DFT results

We ran r2SCAN meta-GGA on Mg4Ga2N (I41/amd) and found that its calculated electronic band gap is 0.0 eV.
When alpha-SnSe (Pnma) is calculated with HSE06 hybrid DFT, the calculated electronic band gap is 1.0 eV. Experiment gives it a band gap of 0.88 eV (polycrystal, 95% dense, UV-Vis-NIR reflectance).
When V2P3O10 (P2_1/m) is calculated with HSE06 hybrid DFT, the calculated electronic band gap is 1.7 eV.
When CaTi2N3 (Immm) is calculated with r2SCAN meta-GGA, the calculated electronic band gap is 0.0 eV.
We ran r2SCAN+rVV10 on Li2CdSnSe4 (I-42m) and found that its calculated electronic band gap is 1.7 eV. In experiments on Li2CdSnSe4 (orthorhombic), the band gap is 2.2 eV.
When VN (I4/mmm) is calculated with r2SCANh, the calculated electronic band gap is 0.9 eV. Experiment gives VN (NaCl type, Fm-3m) a band gap of 0 eV (a metal, no gap).
When SbC2N2H5F6 (P2_1/c) is calculated with HSE06 hybrid DFT, the calculated electronic band gap is 7.0 eV.
When Y2FeCrO6 (P2_1/c) is calculated with r2SCAN+U, the calculated electronic band gap is 2.3 eV.
We ran HSE06 hybrid DFT on ScAl7Ta16O48 (Fmmm) and found that its calculated electronic band gap is 1.1 eV.
When Ruddlesden-Popper Ba2SnO4 is calculated with HSE06 hybrid DFT, the calculated electronic band gap is 4.4 eV.
We ran r2SCAN meta-GGA on V6CN2 (P-31m) and found that its calculated electronic band gap is 0.0 eV.
We ran HSE06 hybrid DFT on Pd8OsSe15 (R3) and found that its calculated electronic band gap is 0.0 eV.